Simulation summary

NbMn₄Al₈ (I4/mmm, No. 139) by PBEsol → volume 13.6 Å3/atom
Ti₂Nb₃Fe₁₀Sn₅ (I4/mmm, No. 139) by r2SCAN → volume 14.7 Å3/atom
HfVO₄ (I4₁/a, No. 88) by r2SCAN → volume 10.5 Å3/atom
LaVS₄ (P1̄, No. 2) by r2SCAN+rVV10 → volume 21.0 Å3/atom
Sr₂Gd₂O₅ (Pbam, No. 55) by r2SCAN → volume 16.0 Å3/atom
Sr₅MnO₆ (Pca2₁, No. 29) by r2SCAN → volume 16.9 Å3/atom
Y₂O₃ (P6₃/mmc, No. 194) by r2SCAN → volume 15.2 Å3/atom; vs experimental value: Y2O3 (Ia-3): volume = 14.87 Å³/atom (diffraction)
Ti2Mn3Sb (P-3m1) by r2SCAN → volume 15.4 Å3/atom
CaIn₂O₂ (Cm, No. 8) by r2SCAN → volume 17.5 Å3/atom
LiMo2AsS3 (Pm) by r2SCAN+rVV10 → volume 18.8 Å3/atom
Nd₂PdPb (Pnma, No. 62) by r2SCAN → volume 28.7 Å3/atom
β-V₂N (P3̄1m, No. 162) by r2SCAN → volume 10.3 Å3/atom